Simulation summary

monoclinic Al1 Cl6 I1 in P2$_{1}$ by DD-RSH-CAM => computed widest gap near the Fermi level 5.071 eV, computed gap between filled and empty levels 5.071 eV
triclinic Cd2 Se1 Te5 Zn4 in P1, neutral tellurium vacancy (VTe) (site 5 of 5), calculated in a cell of 24 atoms by TPSSh => computed widest gap near the Fermi level 1.594 eV, computed gap between filled and empty levels 1.594 eV
orthorhombic Hf1 O4 Zn2 in Imma, neutral oxygen vacancy (VO) (next to 2 Hf and 2 Zn), calculated in a cell of 28 atoms by mBJ => computed widest gap near the Fermi level 3.298 eV, computed gap between filled and empty levels 3.298 eV
MnIn2GeO6 in R3 by HSE06 (remark: doubtful) => computed widest gap near the Fermi level 1.802 eV
tetragonal Au1 Br6 Cs2 Cu1 in I4/mmm, potassium dopant on a cesium site (KCs), substitution level 1/8 by HSE06 => computed widest gap near the Fermi level 2.084 eV, computed gap between filled and empty levels 1.496 eV
tetragonal At2 Cl2 Cs2 Pb1 in I4/mmm, neutral chlorine vacancy (VCl), calculated in a cell of 35 atoms by PBEsol => computed widest gap near the Fermi level 1.386 eV, computed gap between filled and empty levels 0.241 eV
tetragonal Au1 P5 Sr8 in I$\bar{4}$ by HSE06 => computed widest gap near the Fermi level 1.653 eV, computed gap between filled and empty levels 1.653 eV
BiAlF6 in R-3, Sn substituting for Bi, 1 in 4 by HSE06 => computed widest gap near the Fermi level 3.100 eV, computed gap between filled and empty levels 1.643 eV, net spin moment of the cell 1 μB, largest spin moment on one atom 0.318 μB
trigonal silicon phosphide in P$\bar{3}$m1, germanium dopant on a silicon site (GeSi), substitution level 1/18 by HSE06+D3(BJ) => computed widest gap near the Fermi level 0.966 eV, computed gap between filled and empty levels 0.966 eV [measured: undoped SiP (Cmc21): band gap 1.71 eV]
CsRbAuP in Amm2, Ge substituting for P (6-fold site), 1 in 8 by HSE06 => computed widest gap near the Fermi level 0.832 eV, computed gap between filled and empty levels 0.832 eV, net spin moment of the cell 1 μB, largest spin moment on one atom 0.246 μB
perovskite calcium titanium oxide in Pnma by DSH => computed widest gap near the Fermi level 4.984 eV, computed gap between filled and empty levels 4.984 eV [measured: band gap 3.49 eV]
monoclinic Cd1 O2 Zn1 in P2, gallium dopant on a cadmium site (GaCd) (site 2 of 2), substitution level 1/6 by r2SCAN => computed widest gap near the Fermi level 0.355 eV, computed gap between filled and empty levels 0.000 eV
rhombohedral Ga7 Te10 in R32, phosphorus dopant on a tellurium site (PTe) (site 3 of 5), substitution level 1/20 by PBEsol => computed widest gap near the Fermi level 0.834 eV, computed gap between filled and empty levels 0.000 eV
monoclinic Cs2 S3 Si1 in C2/m by HSE06 => computed widest gap near the Fermi level 4.047 eV, computed gap between filled and empty levels 4.047 eV
rhombohedral Al1 As7 Ga7 Sb1 in R3m, neutral gallium vacancy (VGa) (site 7 of 7), calculated in a cell of 48 atoms by r²SCAN+rVV10 => computed widest gap near the Fermi level 0.215 eV, computed gap between filled and empty levels 0.000 eV
monoclinic CA2 in C2/c, copper dopant on an aluminum site (CuAl) (site 2 of 2), substitution level 1/16 by HISS => computed widest gap near the Fermi level 3.272 eV, computed gap between filled and empty levels 2.886 eV, net spin moment of the cell 2 μB, largest spin moment on one atom 1.092 μB